{"compound": "ScInGa2N4", "space_group": "Pc", "method": "r²SCAN", "modulus of rigidity (G) [GPa]": 70, "Young's modulus E [GPa]": 184}
{"compound": "Th₃As₄", "space_group": "No. 62", "method": "HSE", "theoretical bandgap energy [eV]": 0.00, "measured": "Th3As4 (I-43d): band gap = 0.43 eV (experimental value quoted from the Gmelin handbook)"}
{"compound": "pyrochlore-type lanthanum zirconium oxide", "method": "r2SCAN+rVV10", "mass density [g/cm3]": 6.06, "ΔE vs. competing phases [meV per atom]": -59, "energy of cohesion [eV/atom]": 7.52, "measured": "density = 6.0941 g/cm³ (pyrochlore, ceramic, theoretical density from XRD cell, X-ray lattice parameter)"}
{"compound": "La₄Si₄O₁₃", "space_group": "No. 2", "method": "r²SCAN", "bulk elastic modulus [GPa]": 89}